Calculated properties

Within PET-MAD-S 1.6 (machine-learned potential), Hf3Si3N8 (space group Pm) is found to have a mean atomic volume of 13.2 Å³/atom.
Within PET-OMat-S (machine-learned potential), CrNiSe2 (space group P-3m1) (at p = 2.5 GPa) is found to have a mean atomic volume of 16.2 Å³/atom.
Within DFT-LDA, WTiS3Se (space group P3m1) is found to have a mean atomic volume of 18.0 Å³/atom.
Within PET-OMat-S (machine-learned potential), CuAl3 (space group R-3m) (+1% isotropic strain within the (11-20) plane) is found to have a mean atomic volume of 15.2 Å³/atom.
When Ti (P63/mmc) is measured, the volume is 17.64 Å³/atom (diffraction). Within MEAM (force field), omega-titanium is found to have a mean atomic volume of 17.7 Å³/atom.
TiMoP (space group Pmn2_1) (+1.2% isotropic strain within the (001) plane) was studied in GGA-PBEsol, where its mean atomic volume equals 14.2 Å³/atom.
ScZrVMn (space group Pmmm) was studied in SevenNet-l3i5 (machine-learned potential) (remark: not the ground state), where its mean atomic volume equals 17.5 Å³/atom.
SnSiGe2 (space group P3m1) (at p = 1.5 GPa) was studied in MACE-MPA-0 (machine-learned potential), where its mean atomic volume equals 24.8 Å³/atom.